DFT-PBEsol run on TaW2ReP4 (P-6m2) finished: C33 = 508.8 GPa, C44 = 186.1 GPa, Hill-averaged Poisson ratio = 0.277, longitudinal wave velocity of the polycrystalline aggregate = 5.852 km s⁻¹, S-wave velocity of the polycrystalline material = 3.250 km s⁻¹, Debye temperature (elastic) = 442.6 K
DFT-PBEsol run on Pt3Cd2Cu (P-3m1) finished: C33 = 283.2 GPa, C44 = 46.00 GPa, directionally averaged bare plasma frequency = 6.598 eV, intraband plasma frequency ωp (E ∥ ab) = 6.768 eV, free-carrier plasma energy in the c direction = 6.244 eV, directionally averaged resistivity–mean free path product = 8.295 10⁻¹⁶ Ω m²
DFT-PBEsol run on KAcSeTe (R3m) finished: C33 = 36.64 GPa, C44 = 16.73 GPa, Hill-averaged Poisson ratio = 0.255, longitudinal wave velocity of the polycrystalline aggregate = 3.038 km s⁻¹, S-wave velocity of the polycrystalline material = 1.744 km s⁻¹, Debye temperature (elastic) = 173.6 K
DFT-PBEsol run on RbGeSbBr6 (P312) finished: C33 = 9.39 GPa, C44 = 5.11 GPa, Hill-averaged Poisson ratio = 0.344, longitudinal wave velocity of the polycrystalline aggregate = 2.099 km s⁻¹, S-wave velocity of the polycrystalline material = 1.023 km s⁻¹, Debye temperature (elastic) = 102.2 K
DFT-PBEsol run on Cu2Ni3Sn2 (R-3m) finished: C33 = 233.4 GPa, C44 = 13.65 GPa, Hill-averaged Poisson ratio = 0.417, longitudinal wave velocity of the polycrystalline aggregate = 4.224 km s⁻¹, S-wave velocity of the polycrystalline material = 1.597 km s⁻¹, Debye temperature (elastic) = 225.8 K
DFT-HSE06 run on Ba2AuCuP2 (P-6m2) finished: C33 = 94.25 GPa, C44 = 34.96 GPa, Hill-averaged Poisson ratio = 0.246, longitudinal wave velocity of the polycrystalline aggregate = 4.092 km s⁻¹, S-wave velocity of the polycrystalline material = 2.375 km s⁻¹, Debye temperature (elastic) = 269.4 K
DFT-r2SCAN run on hexagonal molybdenum monophosphide finished: C33 = 513.4 GPa, C44 = 173.9 GPa, Hill-averaged Poisson ratio = 0.239, longitudinal wave velocity of the polycrystalline aggregate = 7.613 km s⁻¹, S-wave velocity of the polycrystalline material = 4.460 km s⁻¹, Debye temperature (elastic) = 604.7 K [lab value: Debye temperature = 573 K (hexagonal WC-type, single crystal, calorimetric, specific heat)]
DFT-PBEsol run on Ta2VN3 (P63/mmc) finished: C33 = 815.5 GPa, C44 = 284.4 GPa, Hill-averaged Poisson ratio = 0.240, longitudinal wave velocity of the polycrystalline aggregate = 7.070 km s⁻¹, S-wave velocity of the polycrystalline material = 4.135 km s⁻¹, Debye temperature (elastic) = 635.2 K
DFT-PBEsol run on NbZr3Ti2N6 (P-3m1) finished: C33 = 462.6 GPa, C44 = 206.9 GPa, Hill-averaged Poisson ratio = 0.251, longitudinal wave velocity of the polycrystalline aggregate = 8.506 km s⁻¹, S-wave velocity of the polycrystalline material = 4.904 km s⁻¹, Debye temperature (elastic) = 734.7 K
DFT-HSE06 run on BaAlGa2Si (I4mm) finished: C33 = 113.4 GPa, C44 = 52.54 GPa, largest normal-mode wavenumber at the simulation cell's Brillouin-zone center = 359.9 cm⁻¹, ΔE_mix vs. I4mm BaGa3Si and I4mm BaAl3Si = 2.893 meV atom⁻¹, Hill-averaged Poisson ratio = 0.256, longitudinal wave velocity of the polycrystalline aggregate = 4.559 km s⁻¹
DFT-PBEsol run on Na3IF2 (P-3m1) finished: C33 = 36.61 GPa, C44 = 18.94 GPa, Hill-averaged Poisson ratio = 0.286, longitudinal wave velocity of the polycrystalline aggregate = 3.749 km s⁻¹, S-wave velocity of the polycrystalline material = 2.054 km s⁻¹, Debye temperature (elastic) = 257.5 K
DFT-PBEsol run on HfTaAsP (P63mc) finished: C33 = 262.1 GPa, C44 = 146.0 GPa, Hill-averaged Poisson ratio = 0.273, longitudinal wave velocity of the polycrystalline aggregate = 5.045 km s⁻¹, S-wave velocity of the polycrystalline material = 2.819 km s⁻¹, Debye temperature (elastic) = 360.6 K
rVV10 run on ZrTi3S7Se (P3m1) finished: C33 = 44.98 GPa, C44 = 11.79 GPa, Hill-averaged Poisson ratio = 0.237
DFT-PBEsol run on LiIn3Sb2Te2 (P-4m2) finished: C33 = 39.59 GPa, C44 = 16.65 GPa, Hill-averaged Poisson ratio = 0.305, longitudinal wave velocity of the polycrystalline aggregate = 3.147 km s⁻¹, S-wave velocity of the polycrystalline material = 1.666 km s⁻¹, Debye temperature (elastic) = 172.1 K
DFT-r2SCAN run on Sc3As2Bi (P-3m1) finished: C33 = 130.3 GPa, C44 = 61.16 GPa, Hill-averaged Poisson ratio = 0.258, longitudinal wave velocity of the polycrystalline aggregate = 4.871 km s⁻¹, S-wave velocity of the polycrystalline material = 2.780 km s⁻¹, Debye temperature (elastic) = 325.8 K
DFT-PBEsol run on Rh3In4 (R-3m) finished: C33 = 222.1 GPa, C44 = 47.77 GPa, Hill-averaged Poisson ratio = 0.328, longitudinal wave velocity of the polycrystalline aggregate = 4.601 km s⁻¹, S-wave velocity of the polycrystalline material = 2.326 km s⁻¹, Debye temperature (elastic) = 296.2 K